DFT results

tetragonal ordered MgGe0.5Si0.5As2 [I-42m, no. 121] was studied in BEEF-vdW, where its volume equals 25 Å³/atom.

Within GFN1-xTB (tight binding), B3N2As [P3m1] (at 4 GPa) is found to have a calculated band gap of 0.9 eV.

monoclinic RbAuO2 [C2/m, no. 12] was studied in PBEsol, where its bulk modulus equals 48 GPa.

trigonal Al3P2As [P3m1, no. 156] was studied in PBEsol, where its energy of formation equals -0.5 eV/atom.

Within HSE06, hexagonal AuSe2 [P63/mmc, no. 194] is found to have a density of states within about 0.2 eV of the Fermi level of 0.367 states/eV per atom.

Within MACE-MPA-0 (machine-learned potential), orthorhombic AgCd2GaO4 [Pmn21, no. 31] is found to have a bulk modulus of 88 GPa.

trigonal GaAl2N3 [P-3m1, no. 164] (-1% axial strain in the [11-20] direction) was studied in LDA, where its volume equals 8 Å³/atom.

Within r²SCAN, orthorhombic BaCaZnS3 [Cmcm, no. 63] is found to have a volume of 25 Å³/atom.

hexagonal MnAu5 [P-62m, no. 189] was studied in PBEsol (remark: without LO-TO splitting), where its top optical phonon equals 171 cm-1.

orthorhombic ScNi4Ga [Cmmm, no. 65] was studied in LDA, where its lowest optical phonon at the zone centre (negative if imaginary) equals 68.15 cm⁻¹.

Within HSE06, GaSiCN [P3m1] is found to have a calculated band gap of 4.1 eV.

Within TASK, trigonal Ca2FeO3 [P-3m1, no. 164] is found to have a net moment of 0.7 μB/atom.

monoclinic Nb2Ru2CN [Pm, no. 6] was studied in PBEsol, where its volume equals 12 Å³/atom.

orthorhombic Ca2Ag3 [Immm, no. 71] was studied in PBEsol, where its density of states within about 0.2 eV of the Fermi level equals 0.479 states/eV per atom, its Drude plasma energy (mean over directions) equals 5.106 eV and its resistivity times mean free path, ρλ (mean over directions) equals 13.86 10⁻¹⁶ Ω m².

tetragonal MoNiGe2 [P4mm, no. 99] was studied in r²SCAN, where its energy of formation equals 0.2 eV/atom.

Within GAM, tetragonal La2Zn2PSbO2 [P4mm, no. 99] (+3% axial strain in the [100] direction) (remark: doubtful: the gap is so narrow that the bands may be crossed or inverted) is found to have a calculated smallest direct gap of 0.033 eV.

Within PBEsol, Ag3Ga [Pm-3m] (-1.6% biaxial strain in the (111) plane) is found to have a volume of 16 Å³/atom.

Within r2SCAN+D3(BJ), Zr3S3Se2Te [P3m1] (-2.4% biaxial strain in the (0001) plane) (remark: without LO-TO splitting) is found to have a top optical phonon of 350 cm-1.

cubic Cu3AsSe4 [P-43m, no. 215] was studied in LDA, where its energy of formation equals -0.1 eV/atom. When Cu3AsSe4 (I-42m) is measured, the formation enthalpy is -150 kJ/mol, or -0.19 eV per atom (at 298 K, by electromotive force measurements).

Ca4OS3 [Pmn21] was studied in r²SCAN, where its static permittivity equals 8.

Within SevenNet-l3i5 (machine-learned potential), tetragonal Ca2PtN2 [I4/mmm, no. 139] is found to have a shear modulus (Hill average) of 37.93 GPa, a Young's modulus (Hill average) of 95.49 GPa, an elastic constant C11 of 104.2 GPa, an elastic constant C12 of 23.94 GPa, an elastic constant C13 of 39.78 GPa and an elastic constant C33 of 221.7 GPa.

Within SCAN+rVV10, hexagonal WNb2C2Si [P63/mmc, no. 194] is found to have an energy of formation of -0.3 eV/atom.

V3Mo3Sb2 [R32] was studied in PET-OMat-S (machine-learned potential) (remark: without LO-TO splitting), where its top optical phonon equals 262 cm-1.

Within PBEsol, monoclinic Mg3HgRhNi [C2, no. 5] is found to have a volume of 18 Å³/atom.